DFT results

## SnB2O3F2 in P31m, (10-10) surface
r²SCAN+rVV10 results
E_vac − E_VBM: 6.60 eV

## LaPd2Te2 in Pnma
DFT-r2SCAN results
total magnetic moment per atom: 0.00 μB per atom

## Hf4GaN2 in No. 194
DFT-r2SCAN results
heat of formation: -1.29 eV per atom

## Ca5Au3 in No. 140
DFT-r2SCAN results
mean atomic volume: 27.8 Å³/atom
experiment: volume = 27.83 Å³/atom (diffraction)

## Ti2VO4 in No. 43, temperature: 300
Boltzmann equation in the hybrid HSE06 results
mean relative phonon linewidth at 300 K (BTE, HSE06): 1.40 %
κ_C/(κ_P + κ_C) at 300 K (phonon BTE, HSE06): 5.00 %

## Mg4Mo2O9 in No. 15
r²SCAN+U results
total magnetic moment per atom: 0.13 μB per atom

## marcasite-type nickel diselenide(010) surface in No. 58, non-spin-polarized
DFT-PBEsol results
vacuum work function: 5.02 eV

## VPd6Al in No. 123
DFT-r2SCAN results
maximum magnetic moment on an individual atom: 1.59 μ_B
volume magnetization μ_0M: 0.00 T
modulus of the electron spin polarization P(E_F): 0.00 %
energy of the lowest non-ferromagnetic order relative to the ferromagnetic state: -29 meV per magnetic atom

## CrFe11Si4 in R-3m, (10-11) surface
DFT-r2SCAN results
surface formation energy: 2.32 J m⁻²

## Bi2Se2S in No. 62
r²SCAN+rVV10 results
calculated band gap E_g: 1.25 eV

## Rb2Cd5As4 in Cmcm
r²SCAN+rVV10 results
total magnetic moment per atom: 0.00 μB per atom

## Cu2BeGeTe4 in I-42m
DFT-HSE06 results
remark: without spin-orbit coupling
calculated band gap E_g: 0.13 eV

## Hf4ZnN2 in Cmcm
DFT-r2SCAN results
r2SCAN plasma frequency: 3.61 eV
electrical resistivity of a square nanowire 8 nm wide at 300 K (r2SCAN): 26.5 micro-ohm cm
electron-phonon resistivity at 77 K in the Ziman approximation: 3.97 micro-ohm cm
τ_Drude (300 K, r2SCAN): 13.8 fs
temperature coefficient of resistivity (TCR) due to electron-phonon scattering at 300 K, calculated with r2SCAN: 0.389 % per K
resistivity anisotropy ρ_max/ρ_min (r2SCAN): 2.15

## BaMgTe2 in No. 62, temperature: 300
r²SCAN+rVV10 results
r2SCAN Boltzmann-transport lattice thermal conductivity κ_l along the best-conducting direction at 300 K: 1.89 W m⁻¹ K⁻¹
isotropic average of the lattice thermal conductivity tensor at 300 K without isotopic disorder (phonon Boltzmann equation, r2SCAN meta-GGA): 1.44 W m⁻¹ K⁻¹
four-phonon contribution to the total scattering rate of heat-carrying phonons at 300 K (BTE, r2SCAN): 12.0 %
phonon MFP at 50% of cumulative κ_L at 300 K from the Boltzmann transport equation with r2SCAN: 14.0 nm
a-axis lattice thermal conductivity at 300 K (r2SCAN, phonon BTE): 1.12 W m⁻¹ K⁻¹
κ_lat,b (300 K, BTE, r2SCAN): 1.89 W m⁻¹ K⁻¹

## La3GaSe6 in No. 36
r²SCAN with independent particles and HSE06's gap, where absorption reaches 1 per μm results
threshold energy hν for an absorption coefficient of 1 per micron: 2.72 eV

## MgNi3Si2 in No. 44
DFT-r2SCAN results
compression modulus: 154 GPa

## AgCd2AlSe4 in No. 121
G0W0 with spin-orbit coupling results
calculated band gap E_g: 2.01 eV

## Fe3Co7(201) surface in No. 12
DFT-r2SCAN results
vacuum work function: 4.39 eV

## CaGe3Se4 in Pm
HSEsol results
calculated smallest direct band-gap energy E_g,dir: 0.82 eV
calculated energy gap including spin-orbit interaction: 0.80 eV
density: 5.06 g/cm^3
E_compound − E_competing phases: 58 meV per atom

## Ce3BiO4 in No. 123
DFT-r2SCAN results
maximum magnetic moment on an individual atom: 0.62 μ_B
volume magnetization μ_0M: 0.00 T
modulus of the electron spin polarization P(E_F): 0.00 %

## La2BiO2 in No. 139
DFT-r2SCAN results
plasma energy (minimum over polarisation directions): 0.16 eV
principal plasma energy ratio ħω_p,mid/ħω_p,max: 1
integrated solar absorptance A_sol of an optically flat surface: 52 %
visible light transmission (VLT) at 200 nm film thickness: 48 %
negative of the ratio of the real to the imaginary part of the permittivity at 555 nm: 0.00
555 nm reflectivity: 10 %

## Ta2Se2S in P21/m
DFT-r2SCAN results
heat of formation: -0.96 eV per atom

## GdHIF in No. 166
DFT-r2SCAN results
maximum magnetic moment on an individual atom: 6.88 μ_B
volume magnetization μ_0M: 0.00 T
energy of the lowest non-ferromagnetic order relative to the ferromagnetic state: -2 meV per magnetic atom

## α-GeSe in Pnma, gap: HSE06, wavelength: 589, thickness: 500
r²SCAN+D4 with independent particles and HSE06's gap results
polarization anisotropy of the absorption onset: 0.42 eV
abs. coeff. (589 nm): 7.26 per μm
theoretical maximum solar cell efficiency for a film 500 nm thick: 20.1 %
IPA optical dielectric constant: 11.86

## Li3Ta12O31 in Pm
DFT-r2SCAN results
shear modulus G: 81 GPa
tensile modulus: 207 GPa

## Ac2MnO5(001) surface in No. 62
DFT-r2SCAN results
E_vac − E_VBM: 3.58 eV

## Zn3BeS4 in No. 121
DFT-HSE06 results
calculated band gap E_g: 4.05 eV

## Cd2Ge3O8 in No. 212
r²SCAN with the gap of HSE06, with independent particles results
max. principal optical refractive index extrapolated to zero photon energy: 1.88
oscillator energy in the single-oscillator model of refractive index dispersion: 9.4 eV

## Cd3Te2S in No. 9
DFT-HSE06 results
calculated smallest direct band-gap energy E_g,dir: 1.49 eV
density: 5.45 g/cm^3
E_compound − E_competing phases: 22 meV per atom

## Ge2Se3 in R-3m
Boltzmann equation in r²SCAN+rVV10 results
remark: without scattering by electrons; metallic, and in good metals electrons carry most of the heat; the lattice part leaves out scattering by electrons, so may be too high
κ_lat anisotropy (most conductive over least conductive direction) at T = 300 K in r2SCAN with a dispersion correction: 4.91
κ_lat along the lowest-conductivity axis (T = 300 K, BTE, r²SCAN): 0.81 W m⁻¹ K⁻¹
Tr(κ_L)/3 at 300 K from DFT (r2SCAN) and the Boltzmann transport equation: 2.91 W m⁻¹ K⁻¹

## Zr2AlC MAX phase in P63/mmc, (10-10) surface
DFT-r2SCAN results
surface formation energy: 1.72 J m⁻²

## TcFe6Si in Cmmm
DFT-r2SCAN results
shear modulus G: 75 GPa
tensile modulus: 196 GPa